Task: estimate the rVV10 result for cubic yttrium oxide [Ia-3, no. 206].
Answer: formation energy -3.80 eV/atom
As measured, it has a formation enthalpy of -3.949 eV/atom (cubic, 298 K).

Task: estimate the optB88-vdW result for nickel sulfate [Cmcm, no. 63].
Answer: formation energy -1.23 eV/atom
In the lab, it shows a formation enthalpy of -873 kJ/mol (orthorhombic, 298 K).

Task: estimate the MS2 result for K2Ce(PO4)2 [I41/amd].
Answer: formation energy -2.64 eV/atom

Q: What does PET-OMATPES (a learned potential that was trained on r2SCAN), at its own relaxed structure and not DFT's give for FeGa3 [P42/mnm]?
A: The formation energy is -0.11 eV/atom.
As measured, it has a formation enthalpy of -99.2 kJ/mol (powder, 298 K, direct synthesis calorimetry).

Q: What does LDA give for cubic perovskite lithium barium fluoride?
A: The formation energy is -3.77 eV/atom.

Task: estimate the r2SCAN, corrected for spin-orbit coupling result for YNiSb [F-43m, no. 216].
Answer: formation energy -0.99 eV/atom

Q: What does r2SCAN0 give for B2 ScRh [Pm-3m]?
A: The formation energy is -1.33 eV/atom.
As measured, it has a formation enthalpy of -189 kJ/mol.

Q: What does PBE0 give for CsCl-type zirconium cobalt?
A: The formation energy is -0.46 eV/atom.
In experiments on it, the formation enthalpy is -71.6 kJ/mol (298 K, direct synthesis calorimetry).

Q: What does PBE+D3 give for AlB2-type yttrium diboride?
A: The formation energy is -0.64 eV/atom.

Task: estimate the PBEsol result for zircon-type lutetium phosphate [I4_1/amd, no. 141].
Answer: formation energy -3.07 eV/atom
In the lab, LuPO4 (I41/amd) shows a formation enthalpy of -1956 kJ/mol, or -3.378 eV/atom (powder, 298.15 K, oxide-melt solution calorimetry).

Q: What does PET-OMat (a learned potential that was trained on PBE), at its own relaxed structure and not DFT's give for L12 trinickel aluminide?
A: The formation energy is -0.43 eV/atom.
In the lab, it shows a formation enthalpy of -37.6 kcal/mol (Cu3Au type).

Q: What does PBE give for chalcopyrite AgFeSe2 [I-42d, no. 122]?
A: The formation energy is -0.18 eV/atom.